Simulation summary

At the LDA level, NiSi2 (Fm-3m) shows a density of states N(E) averaged over approximately EF ± 0.2 eV of 0.295 states/eV per atom and a ⟨vF⟩ of 6.763 10⁵ m/s.
At the SevenNet-l3i5 (machine-learned potential) level, a (110)-oriented Heusler MnCo2Si surface (slab thickness = 3.9 Å) shows a surface energy γ of 1.92 J/m².
According to PBE, substitutional In on the Si site in GeSi2N4 (I-42d, no. 122) (doped with 12.5% indium) has a theoretical widest DOS gap near the Fermi level EF of 2.484 eV and a theoretical HOMO-LUMO energy gap ΔEHL of 0.000 eV.
According to PBE, a freestanding sheet of V2NbMo3S12 has a mixing energy relative to isostructural MoVS4 and MoNbS4 sheets of 2.095 meV/atom.
According to PBEsol, a (001) film of MgHg2 (about 14 Å thick (on the ordered crystal's own axes), with Cd for the outermost Hg) has a workfunction of 4.03 eV.
According to BLYP, CrV3 (Fm-3m, no. 225) (remark: doubtful) has a mixing energy relative to V and Cr in the Im-3m structure of -34.65 meV/atom.
According to rev-vdW-DF2, a freestanding sheet of PtSnS2TeSe has an EA of 4.71 eV.
According to PBEsol, the (010) surface of Al4PAsSb2 (Cm) (8.3 Å film) has a valence band maximum below the vacuum level of 5.13 eV.
According to LDA, substitutional Si on the P site (next to 3 Al and 1 Ga) in AlGaP2 (P3m1, no. 156) (substitution level 1/18) (remark: doubtful: it includes the strain energy of another functional's geometry) has an energy of substitution of 2.43 eV.
At the PBE level, Ge5SiN8 (F-43m, no. 216) shows an a of 8.226 angstrom.
According to PBE, ilmenite-type lithium metaarsenate has a volume per atom of 10.0 Å³/atom. In the lab, LiAsO3 (R-3) shows a volume of 9.48 Å³/atom (diffraction).
At the r2SCAN level, a (100)-oriented calcium diazenide surface (I4/mmm, no. 139) (slab thickness = 5.3 Å) shows a workfunction of 2.52 eV.